Calculated properties

| compound | symmetry | system | theory | remark | result | experiment |
|---|---|---|---|---|---|---|
| As<sub>4</sub>B<sub>3</sub>In<sub>3</sub>Sb<sub>2</sub> | #156 | - | WC | - | average DOS within approximately ±0.4 eV of the Fermi level 0.165 states/eV per atom | - |
| Al<sub>6</sub>Co<sub>5</sub> | #71 | - | PBEsol+SOC | - | average DOS within approximately ±0.4 eV of the Fermi level 0.465 states/eV per atom | - |
| CGe<sub>7</sub>Si<sub>6</sub> | #160 | at p = 12 GPa | MS1 | - | average DOS within approximately ±0.4 eV of the Fermi level 0.058 states/eV per atom | - |
| AgS<sub>4</sub>Zn<sub>2</sub> | #227 | - | r2SCAN | - | average DOS within approximately ±0.4 eV of the Fermi level 0.842 states/eV per atom | - |
| CeIr<sub>3</sub> | #166 | uniaxially strained by +0.8% along [11-20] | BEEF-vdW | - | average DOS within approximately ±0.4 eV of the Fermi level 1.922 states/eV per atom; strain energy 0.631 meV/atom; applied uniaxial stress (σ > 0 for tension) 1.203 GPa | - |
| BiIn<sub>2</sub>IrO<sub>8</sub> | #65 | - | LDA | - | average DOS within approximately ±0.4 eV of the Fermi level 0.335 states/eV per atom; spin polarization near the Fermi level 7.58 %; largest atomic spin magnetic moment 0.589 Bohr magnetons | - |
| IrO<sub>8</sub>Ti<sub>2</sub>W | #35 | at p = 20 GPa | BEEF-vdW | - | average DOS within approximately ±0.4 eV of the Fermi level 0.228 states/eV per atom | - |
| AsPb | #12 | uniaxially strained by -3% along [001] | rev-vdW-DF2 | - | average DOS within approximately ±0.4 eV of the Fermi level 0.255 states/eV per atom; strain energy 4.922 meV/atom; applied uniaxial stress (σ > 0 for tension) -1.793 GPa | - |
| S<sub>5</sub>Sn<sub>4</sub>Te<sub>3</sub> | #156 | uniaxially strained by -2% along [1-100] | r2SCAN+D3(BJ) | - | average DOS within approximately ±0.4 eV of the Fermi level 0.252 states/eV per atom; strain energy 1.934 meV/atom; applied uniaxial stress (σ > 0 for tension) -1.341 GPa | - |
| La<sub>3</sub>N<sub>6</sub>Ni<sub>2</sub> | #139 | - | HSE06 | not the ground state; doubtful | average DOS within approximately ±0.4 eV of the Fermi level 0.604 states/eV per atom | - |
| AlAsIn<sub>5</sub>P<sub>7</sub> | #160 | -3% equibiaxial strain in (0001), other strain components zero | OFR2 | - | average DOS within approximately ±0.4 eV of the Fermi level 0.169 states/eV per atom | - |
| zeta-FeZn<sub>13</sub> | - | - | PBEsol+SOC | - | average DOS within approximately ±0.4 eV of the Fermi level 0.285 states/eV per atom | - |
| Hf<sub>5</sub>In<sub>2</sub>Rh<sub>8</sub>Ti | #10 | - | HISS | - | average DOS within approximately ±0.4 eV of the Fermi level 0.448 states/eV per atom | - |
| Al<sub>9</sub>CuRh<sub>5</sub> | #146 | at p = 6 GPa | LDA | - | average DOS within approximately ±0.4 eV of the Fermi level 0.421 states/eV per atom | - |
| Fe<sub>2</sub>Pd<sub>7</sub> | #69 | ferromagnetic (010) sheets with alternating magnetization | r2SCAN | - | average DOS within approximately ±0.4 eV of the Fermi level 0.773 states/eV per atom; largest atomic spin magnetic moment 3.432 Bohr magnetons | - |
| Al<sub>4</sub>Mn<sub>3</sub>Ni | #69 | - | r2SCAN | - | average DOS within approximately ±0.4 eV of the Fermi level 0.472 states/eV per atom; spin polarization near the Fermi level -21.61 %; largest atomic spin magnetic moment 3.251 Bohr magnetons; energy relative to the ordered Pmmm structure 1.118 meV/atom | - |
| Zr4S5Se2Te | P3m1 | - | r2SCAN+D3(BJ) | - | average DOS within approximately ±0.4 eV of the Fermi level 0.393 states/eV per atom | - |
| hexagonal Mn5Ge3 | P63/mcm | - | LDA | - | average DOS within approximately ±0.4 eV of the Fermi level 1.028 states/eV per atom; spin polarization near the Fermi level -1.47 %; largest atomic spin magnetic moment 2.706 Bohr magnetons | ordered moment 2.6 μB (hexagonal D8_8 Mn5Si3-type, for Mn, magnetometry) |
| AlAuSr | #62 | - | rMS-RPBEl | - | average DOS within approximately ±0.4 eV of the Fermi level 0.462 states/eV per atom | - |
| S<sub>2</sub>Se<sub>2</sub>Te<sub>2</sub>Ti<sub>2</sub>W | #156 | in the WMo<sub>2</sub>S<sub>2</sub>Se<sub>2</sub>Te<sub>2</sub> lattice | rVV10 | - | average DOS within approximately ±0.4 eV of the Fermi level 0.624 states/eV per atom | - |
| Si | #63 | - | r2SCAN+rVV10 | doubtful | average DOS within approximately ±0.4 eV of the Fermi level 0.363 states/eV per atom | - |
| Mg3Cu2Zn2P4 | P-3m1 | -2.4% uniaxial strain along [11-20] | HSE06 | - | average DOS within approximately ±0.4 eV of the Fermi level 0.032 states/eV per atom | - |
| UNi2B2C | I4/mmm | +0.75% uniaxial strain along [110] | PBEsol+SOC | - | average DOS within approximately ±0.4 eV of the Fermi level 1.052 states/eV per atom; largest atomic spin magnetic moment 0.635 Bohr magnetons; maximum absolute site-resolved orbital moment m<sub>orb</sub> 0.582 Bohr magnetons | - |
| NpSi<sub>2</sub> | #15 | uniaxially strained by +3.6% along [010] | r2SCAN | - | average DOS within approximately ±0.4 eV of the Fermi level 0.699 states/eV per atom; largest atomic spin magnetic moment 3.693 Bohr magnetons | - |
| Fe<sub>2</sub>Mg<sub>4</sub>Rh<sub>8</sub>TiZr | #139 | - | PBEsol | doubtful: the average over energy may be far from the value at the Fermi level itself, and can even change the other way | average DOS within approximately ±0.4 eV of the Fermi level 0.382 states/eV per atom; spin polarization near the Fermi level -0.30 % | - |
| Cu<sub>9</sub>Ga<sub>2</sub>Zn | #123 | - | LDA | - | average DOS within approximately ±0.4 eV of the Fermi level 0.261 states/eV per atom | - |
| TiRuAl | Amm2 | - | r2SCAN+rVV10 | - | average DOS within approximately ±0.4 eV of the Fermi level 0.941 states/eV per atom | - |
| LiMnRu<sub>2</sub> | #166 | at p = 9 GPa | TASK | - | average DOS within approximately ±0.4 eV of the Fermi level 0.879 states/eV per atom; largest atomic spin magnetic moment 2.855 Bohr magnetons | - |
| Mo<sub>5</sub>TaW<sub>2</sub> | #139 | - | HSE06 | - | average DOS within approximately ±0.4 eV of the Fermi level 0.375 states/eV per atom | - |
| Al<sub>7</sub>CoNb<sub>2</sub>Ti<sub>2</sub> | #44 | - | vdW-DF | - | average DOS within approximately ±0.4 eV of the Fermi level 0.629 states/eV per atom; spin polarization near the Fermi level -3.43 %; largest atomic spin magnetic moment 0.770 Bohr magnetons | - |
| Bi<sub>3</sub>O<sub>9</sub>RuTi<sub>2</sub> | #164 | - | r2SCAN | - | average DOS within approximately ±0.4 eV of the Fermi level 0.249 states/eV per atom | - |
| Sr6TaO8 | Fm-3m | -3% biaxial strain in the (001) plane, other dimensions held | MS-PBEl | - | average DOS within approximately ±0.4 eV of the Fermi level 0.322 states/eV per atom; strain energy 20.94 meV/atom; mean in-plane normal stress in the tension-positive convention -6.164 GPa | - |